Computed values

- magnesium tin nitride [I$\bar{4}$2d]: PBEsol crystal density 5.091 g/cm³, nearest-neighbor distance averaged over all atoms 2.080 Å, lattice parameter along the a axis 4.832 Å, lattice constant c 9.556 Å, average of the 4 shortest interatomic distances from the Sn site 2.075 Å
- Ce$_2$O$_6$Zr [P$\bar{3}$m1]: PBE calculated E$_{gap}$ 1.72 eV
- HfNiPb5 [P4/mmm]: TPSS density of states within about 0.2 eV of the Fermi energy 0.652 states/eV per atom
- ordered AlAs$_{0.5}$P$_{0.5}$ [P3m1]: HSE06@PBE calculated direct gap E$_g$,dir 2.603 eV
- NiPRe [P$\bar{6}$2m]: PET-OMat-S (machine-learned potential) min. optical phonon freq. at Γ (imag. as negative) 96.44 cm^-1
- δ-AlHO$_2$ [Pmn2$_1$]: PBEsol atomic volume 7.0 A^3/atom [experimental value: volume 7.05 Å³/atom (diffraction)]
- molybdenum disulfide, sheet, +2.4% in-plane biaxial strain: PBEsol average electron effective mass 0.40 m0
- SrPbZrTiO6 [P4mm], -3% uniaxial strain along [001]: MACE-MPA-0 (machine-learned potential) E$_{strain}$ 3.639 meV per atom, tension-positive uniaxial stress -3.189 GPa
- NbV4MoC6 [P-6m2]: PBE calculated E$_{gap}$ 0.00 eV
- Al$_2$NP [P3m1], +2.25% shear, axes [0001] and [1$\bar{1}$00]: LDA E$_{strain}$ 1.128 meV per atom, shear stress 1.087 GPa
- ordered HfS$_{0.5}$Se$_{1.5}$ [P$\bar{3}$m1], P$\bar{3}$m1 configuration, 25% heteroatomic pairs: r2SCAN average electron effective mass 0.47 m0
- zinc thioaluminate [Fd$\bar{3}$m]: SevenNet-0 (machine-learned potential) bulk modulus K 84 GPa